Task: estimate the PBEsol result for VMoNi14 (Imm2).
Answer: volume 11 Å3/atom

Q: What does PBEsol give for Sr4NiPd3In4 (Pm)?
A: The volume is 24 Å3/atom.

Task: estimate the r2SCAN result for SrLaAsS (R3m).
Answer: volume 29 Å3/atom

When AlOCl (Pmmn) is measured, the volume is 16.71 Å³/atom (diffraction).
Q: What does MACE-MPA-0+D3(BJ) (machine-learned potential) give for AlOCl (Pca21)?
A: The volume is 20 Å3/atom.